orthorhombic GeSe by HSE06@PBE -> calculated VBM–CBM gap 1.40 eV [lab value: band gap = 1.0 eV (single crystal, optical absorption)]
(100)-oriented GeSi5 surface in Imm2, orthorhombic, 7.8 Å film, hydrogen-capped by PBEsol -> nucleus-to-nucleus film thickness excluding hydrogen atoms 5.811 angstrom, minimum interatomic distance excluding H atoms 2.343 angstrom